SrBaF4 in #123
functional: WC
remark: without LO-TO splitting
highest-frequency Γ mode without LO–TO splitting: 346 cm^-1

GeBi2Te4 in R-3m
functional: GFN1-xTB (tight binding)
remark: without LO-TO splitting
highest-frequency Γ mode without LO–TO splitting: 181 cm^-1
experiment: highest zone-centre phonon = 159.8 cm⁻¹ (single crystal, 4 K, Raman scattering)

quartz (SiO2) in #152, +1% biaxial strain in the (0001) plane
functional: non-SCC DFTB (tight binding)
remark: without LO-TO splitting
highest-frequency Γ mode without LO–TO splitting: 1183 cm^-1
experiment: unstrained SiO2 (P3221): highest zone-centre phonon = 1157 cm⁻¹ (1.5 K, infrared reflectivity fit)

ScAlN2 in #123, +1% uniaxial strain along [100]
functional: RPBE
remark: without LO-TO splitting
highest-frequency Γ mode without LO–TO splitting: 608 cm^-1

PtNiCu2Al4 in #47
functional: PET-OMat-S (machine-learned potential)
remark: without LO-TO splitting
highest-frequency Γ mode without LO–TO splitting: 369 cm^-1

MoSeTe, sheet, +4.8% biaxial strain in its plane
functional: MACE-MPA-0 (machine-learned potential)
remark: without LO-TO splitting
highest-frequency Γ mode without LO–TO splitting: 276 cm^-1

Sn2PbSi in #160
functional: DFT (PBE)
remark: without LO-TO splitting
highest-frequency Γ mode without LO–TO splitting: 279 cm^-1

In2PSb in #115
functional: r2SCAN meta-GGA
remark: without LO-TO splitting
highest-frequency Γ mode without LO–TO splitting: 279 cm^-1

TaNbC2 in #187, -2.4% biaxial strain in the (0001) plane
functional: PET-OMat-S (machine-learned potential)
remark: without LO-TO splitting
highest-frequency Γ mode without LO–TO splitting: 669 cm^-1

CdZnSSe in P3m1
functional: Stillinger-Weber (force field)
remark: without LO-TO splitting
highest-frequency Γ mode without LO–TO splitting: 425 cm^-1

ThHg2 in P63/mmc, -1.2% biaxial strain in the (10-10) plane
functional: DFT (PBEsol)
remark: without LO-TO splitting
highest-frequency Γ mode without LO–TO splitting: 137 cm^-1

AgCu5Al2 in #166
functional: PET-OMAD-S (machine-learned potential)
remark: without LO-TO splitting
highest-frequency Γ mode without LO–TO splitting: 275 cm^-1

tetrataenite (NiFe)
functional: CHGNet 0.3.0 (machine-learned potential)
remark: without LO-TO splitting
highest-frequency Γ mode without LO–TO splitting: 155 cm^-1

rutile SnO2, +2% biaxial strain in the (110) plane, other dimensions held
functional: r2SCAN meta-GGA
remark: without LO-TO splitting
highest-frequency Γ mode without LO–TO splitting: 722 cm^-1
experiment: unstrained SnO2 (rutile, P42/mnm): highest zone-centre phonon = 782 cm⁻¹ (single crystal, B2g)

beta-brass (CuZn) in #221
functional: optB88-vdW
remark: without LO-TO splitting
highest-frequency Γ mode without LO–TO splitting: 185 cm^-1

Ca2InTaO6 in #123
functional: MACE-MPA-0 (machine-learned potential)
remark: without LO-TO splitting
highest-frequency Γ mode without LO–TO splitting: 801 cm^-1

TaIrCo2 in #123
functional: PET-OMat-S (machine-learned potential)
remark: without LO-TO splitting
highest-frequency Γ mode without LO–TO splitting: 235 cm^-1

ScAlO3 in #140
functional: SevenNet-l3i5 (machine-learned potential)
remark: without LO-TO splitting
highest-frequency Γ mode without LO–TO splitting: 857 cm^-1

CuIn2 in #225
functional: PET-OMat-S (machine-learned potential)
remark: without LO-TO splitting
highest-frequency Γ mode without LO–TO splitting: 139 cm^-1

NaLaTi2O6 in I-42m
functional: SevenNet-l3i5+D3(BJ) (machine-learned potential)
remark: without LO-TO splitting
highest-frequency Γ mode without LO–TO splitting: 813 cm^-1

NbMoN2 in #164
functional: DFT (PBEsol)
remark: without LO-TO splitting
highest-frequency Γ mode without LO–TO splitting: 611 cm^-1

WTe2, 2D form
functional: rSCAN
remark: without LO-TO splitting
highest-frequency Γ mode without LO–TO splitting: 247 cm^-1

MoPtSi in #107
functional: PET-OMAD-S (machine-learned potential)
remark: without LO-TO splitting
highest-frequency Γ mode without LO–TO splitting: 327 cm^-1

MgCd2ZnO4 in #47
functional: MACE-MPA-0 (machine-learned potential)
remark: without LO-TO splitting
highest-frequency Γ mode without LO–TO splitting: 507 cm^-1

InCuGa2O4 in P-6m2
functional: MACE-MPA-0 (machine-learned potential)
remark: without LO-TO splitting
highest-frequency Γ mode without LO–TO splitting: 670 cm^-1

YLuCl6, 2D form, +1.5% biaxial strain in its plane
functional: r2SCAN meta-GGA
remark: without LO-TO splitting
highest-frequency Γ mode without LO–TO splitting: 289 cm^-1

LuMg2 in #227
functional: MACE-MPA-0 (machine-learned potential)
remark: without LO-TO splitting
highest-frequency Γ mode without LO–TO splitting: 304 cm^-1

SrFCl in #216
functional: DFT-LDA
remark: without LO-TO splitting
highest-frequency Γ mode without LO–TO splitting: 245 cm^-1

Sn8S2Se3Te3 in #25
functional: SevenNet-l3i5 (machine-learned potential)
remark: without LO-TO splitting
highest-frequency Γ mode without LO–TO splitting: 216 cm^-1

PdNiSi2 in P4mm
functional: DFT (PBEsol)
remark: without LO-TO splitting
highest-frequency Γ mode without LO–TO splitting: 391 cm^-1

HgAs2O6 in #162, +2.25% biaxial strain in the (0001) plane
functional: PBE+D4
remark: without LO-TO splitting
highest-frequency Γ mode without LO–TO splitting: 676 cm^-1

SiGe in P3m1, +2% biaxial strain in the (10-10) plane
functional: Tersoff (force field)
remark: without LO-TO splitting
highest-frequency Γ mode without LO–TO splitting: 491 cm^-1
experiment: Si0.5Ge0.5 (diamond-type random alloy, Fd-3m): highest zone-centre phonon = 490 cm⁻¹ (film, 300 K, Raman scattering)